Simulation summary

| Crystal | Space group | Case | Theory | Remark | Result | observed |
|---|---|---|---|---|---|---|
| TiVSiGe | Pm | +1.6% biaxial strain in the (010) plane | PBEsol | - | density of states within about 0.2 eV of the Fermi level 0.634 states/eV per atom; mean Fermi velocity 3.381 10⁵ m/s; energy relative to the unstrained cell 3.424 meV/atom; mean in-plane stress, positive in tension 2.388 GPa | - |
| ZnGeO₂ | P4mm | on the lattice of PtGeO2 | rev-vdW-DF2 | - | mean distance to the nearest neighbour 2.051 Å; mean distance from the Zn site to its 4 nearest neighbours 2.016 Å | - |
| Ga2PAs | Cm | +0.8% uniaxial strain along [001] | PBEsol | - | longest distance from Ga to its first shell of neighbours 2.455 Å; mean transverse strain -0.215 % | - |
| HfPtSi2 | Pmn21 | -1.5% biaxial strain in the (100) plane | PBE | - | longest distance from Si to its first shell of neighbours 2.869 Å; strain normal to the (100) plane 1.735 % | - |
| Sr₂TiNbO₆ | P4/mmm | - | LAK | - | density of states within about 0.2 eV of the Fermi level 0.209 states/eV per atom | - |
| Co6BGe4 | P63/mmc | - | PBE | - | energy of formation -0.20 eV per atom | - |
| ordered Sc₀.₇₅Al₀.₂₅N | P4/mmm | - | PET-OMat-S (machine-learned potential) | - | energy of formation -1.71 eV per atom | - |
| Si₇C | P4̄3m | - | PBEsol | - | volume 17.2 Å³ per atom | - |
| Ga₆Te₃Se₂S | - | 2D sheet | PBE | doubtful | electron affinity 4.42 eV | - |
| ordered Hg₀.₂₅Cd₀.₇₅S₀.₅Se₀.₅ | P3m1 | +1% biaxial strain in the (0001) plane | Stillinger-Weber (force field) | - | energy relative to the unstrained cell 1.939 meV/atom; mean in-plane stress, positive in tension 1.168 GPa | - |
| ordered AlSe₀.₅S₀.₅ | - | 2D sheet, -1.5% biaxial strain in its plane | HSE06 | doubtful | ionization potential 6.64 eV | - |
| GaAl2Sb3 | I-4m2 | +0.5% uniaxial strain along [001] | PBEsol | - | volume 29.1 Å³ per atom | - |
| Zr₃O | P6₃22 | - | MACE-MPA-0 (machine-learned potential) | - | volume 18.3 Å³ per atom | Zr3O (R-3c): volume 17.83 Å³/atom (diffraction) |
| InGaAlP₃ | Imm2 | -2% biaxial strain in the (001) plane | GFN1-xTB (tight binding) | - | energy relative to the unstrained cell 5.676 meV/atom; mean in-plane stress, positive in tension -2.006 GPa | - |
| Ga7AlP8 | P3m1 | - | HSE06@PBE | - | calculated smallest direct gap 2.207 eV | - |
| NbW₃Se₈ | Pmm2 | -1% biaxial strain in the (010) plane | LDA | doubtful | density of states within about 0.4 eV of the Fermi level 0.270 states/eV per atom | - |
| InHgO | P4/mmm | - | PBEsol | without LO-TO splitting | top optical phonon 228 cm⁻¹ | - |
| GaAlAs2 | P-3m1 | - | r2SCAN | - | volume 18.7 Å³ per atom | - |
| ordered Mg₀.₅Cd₀.₂₅Zn₀.₂₅S | I4̄2m | +2.4% biaxial strain in the (001) plane | PBE | - | lowest optical phonon at the zone centre (negative if imaginary) 76.50 cm⁻¹; mean electronic relative permittivity 4.962; long-wavelength refractive index (mean over directions) 2.228; birefringence (extraordinary less ordinary index) -0.059 | - |
| Al₃PAs₂ | Imm2 | +2% uniaxial strain along [010] | PBE0@PBE | - | calculated smallest direct gap 2.909 eV | - |
| PbFe₂SnO₆ | R3 | +6.75% shear strain between [1-100] and [11-20] | PBEsol | - | calculated band gap 0.38 eV | - |
| RbTl₂Bi | Fm3̄m | +1.6% biaxial strain in the (001) plane, other dimensions held | LDA | - | density of states within about 0.2 eV of the Fermi level 0.210 states/eV per atom; mean Fermi velocity 6.737 10⁵ m/s; energy relative to the unstrained cell 2.997 meV/atom; mean in-plane stress, positive in tension 0.950 GPa | - |
| Pb₆SiO₈ | P6₃mc | - | PBEsol | - | mean electron mass 0.39 electron masses | - |
| GaAl2N3 | Cm | Cm order with 44% unlike pairs | PBE | - | density 4.164 g/cm³; mean distance to the nearest neighbour 1.912 Å; lattice constant a 11.58 Å; lattice constant b 3.158 Å; lattice constant c 7.477 Å; β of the conventional cell 104.8 ° | - |